DFT results

r2SCANh run on BGGSe (P1) finished: theoretical minimum vertical gap between the valence and conduction bands = 3.01 eV, crystal density = 5.02 g cm⁻³, energy above the convex hull of competing phases = 6 meV per atom [lab value: BaGa2GeSe6 (alloy, R3): band gap = 2.22 eV; BaGa2GeSe6 (trigonal, R3): density = 5.201 g/cm³ (X-ray density)]
r2SCAN run on Ba3VO3(BO3) (P21) finished: net spin moment = 0.00 μ_B/atom
r2SCAN run on PbZn2O4 (Fd-3m) finished: cell volume per atom = 12.2 Å3/atom
r2SCAN+rVV10 run on MnGa2Se4 (I-4) finished: largest atom-resolved magnetic moment = 4.28 μB, spontaneous magnetization = 0.00 T [lab value: ordered moment = 4.8 μB (for Mn, neutron powder diffraction at 4.2 and 3 K)]
r2SCAN run on CuTaS3 (Pnma) finished: net spin moment = 0.00 μ_B/atom
r2SCAN run on LiAgCrO4 (Cmcm) finished: cell volume per atom = 12.3 Å3/atom
r2SCAN run on lanthanum oxysulphate (C2/c) finished: cell volume per atom = 13.8 Å3/atom
r2SCAN run on Li3Mg2OsO6 (Fddd) finished: crystal density = 5.46 g cm⁻³, energy above the convex hull of competing phases = -19 meV per atom, cohesive energy (E_coh) = 4.98 eV per atom
PBE run on FeCo2B (Pnma) finished: largest atom-resolved magnetic moment = 2.30 μB, spontaneous magnetization = 1.43 T, spin polarization ratio at the Fermi energy (absolute value) = 67 %, energy by which FM order is favored over the best competing order = 90.4 meV per magnetic atom
r2SCAN, of the electrons alone run on HgS (Pnma) finished: refractive index = 2.654, Δn = 0.551 [lab value: HgS (cinnabar, P3121): refractive index = 2.854 (at 589 nm), size of the birefringence = 0.347 (at 589 nm, mean value, natural mineral)]
r2SCAN+U fit to orders, Monte Carlo run on RbCoO2 (I-42d), transition: Néel finished: antiferromagnetic ordering temperature T_N by total-energy mapping = 666 K
PBE run on Rb2VMoF6 (Fm-3m) finished: cell volume per atom = 15.8 Å3/atom